According to SOGGA, monoclinic ordered Hg₀.₅Zn₀.₅S₀.₂₅Te₀.₇₅ (space group Pm, No. 6) has a volume of 28 Å³ per atom.
According to DFT-LDA, tetragonal lithium gallium sulfide LiGaS₂ (space group I-42d, No. 122) has a volume of 19 Å³ per atom. In experiments on LiGaS2 (Pna21), the volume is 20.01 Å³/atom (diffraction).
According to r2SCAN+rVV10, Pb2Hg2Se3Te (space group P3m1) has a volume of 35 Å³ per atom.
At the PET-OMat-S (machine-learned potential) level, monoclinic ZrTl₂Cl₄IBr (space group Cm, No. 8) (+3% biaxial strain in the (001) plane) shows a volume of 36 Å³ per atom.
According to BEEF-vdW, cubic intermetallic Mo₆RuAg (space group Pm-3, No. 200) has a volume of 16 Å³ per atom.
At the DFT (PBEsol) level, orthorhombic ordered Si₀.₅Sn₀.₅ (space group Fmmm, No. 69) (+0.8% biaxial strain in the (010) plane) shows a volume of 28 Å³ per atom.
According to r2SCAN+D3(BJ), TlGaSSe (space group R3m) has a volume of 26 Å³ per atom.
According to DFT (PBEsol), hexagonal intermetallic AgLaSn (space group P6₃/mmc, No. 194) has a volume of 26 Å³ per atom.
According to PET-OMat-S (machine-learned potential), B2Al2NAsP2 (space group C2) has a volume of 14 Å³ per atom.
At the PET-OMAD-S (machine-learned potential) level, rhombohedral Ga₇P₂AsSb₄ (space group R3m, No. 160) shows a volume of 25 Å³ per atom.
At the HSE06 hybrid DFT level, orthorhombic intermetallic CaAg₃Ga₂ (space group Cmmm, No. 65) (+1% biaxial strain in the (001) plane) shows a volume of 20 Å³ per atom.
At the HISS level, orthorhombic intermetallic Y₂Ni₂In (space group Immm, No. 71) shows a volume of 20 Å³ per atom.
According to HSE06+D3(BJ), rhombohedral copper titanium chloride Cu₂TiCl₆ (space group R3, No. 146) has a volume of 21 Å³ per atom.
According to PBEsol+U, tetragonal TiGeO₄ (space group I-4m2, No. 119) (-2.4% biaxial strain in the (110) plane) has a volume of 11 Å³ per atom.
According to HSE06 hybrid DFT, SnGe5S2Te4 (space group Cm) has a volume of 26 Å³ per atom.
At the DFT (PBEsol) level, tetragonal Ni₅GeGa (space group P4/mmm, No. 123) shows a volume of 12 Å³ per atom.
According to MACE-MPA-0+D3(BJ) (machine-learned potential), triclinic magnesium zinc cadmium oxide Mg₂ZnCd₃O₆ (space group P1, No. 1) has a volume of 14 Å³ per atom.
According to r2SCAN+SOC, SrAuSb (space group Amm2) has a volume of 28 Å³ per atom. In experiments on SrAuSb (P63/mmc), the volume is 27.40 Å³/atom (diffraction).
At the DFT-LDA level, tetragonal calcium iridium germanide CaIrGe₃ (space group I4mm, No. 107) shows a volume of 19 Å³ per atom.
According to DFT (PBEsol), orthorhombic ordered BaSe₀.₂₅Te₀.₇₅ (space group Cmmm, No. 65) (+0.8% biaxial strain in the (001) plane) has a volume of 41 Å³ per atom.
At the HSEsol level, trigonal Ti₂TaSiC₄ (space group P3m1, No. 156) (-0.8% uniaxial strain along [0001]) shows a volume of 12 Å³ per atom.
According to r2SCAN meta-GGA, Au4Zn3 (space group I4/mmm) has a volume of 16 Å³ per atom.
According to DFT (PBEsol), rhombohedral Al₂NP (space group R3m, No. 160) (-3% biaxial strain in the (0001) plane) has a volume of 14 Å³ per atom.
According to rSCAN, rhombohedral tin hafnium oxide SnHfO₃ (space group R3m, No. 160) has a volume of 14 Å³ per atom.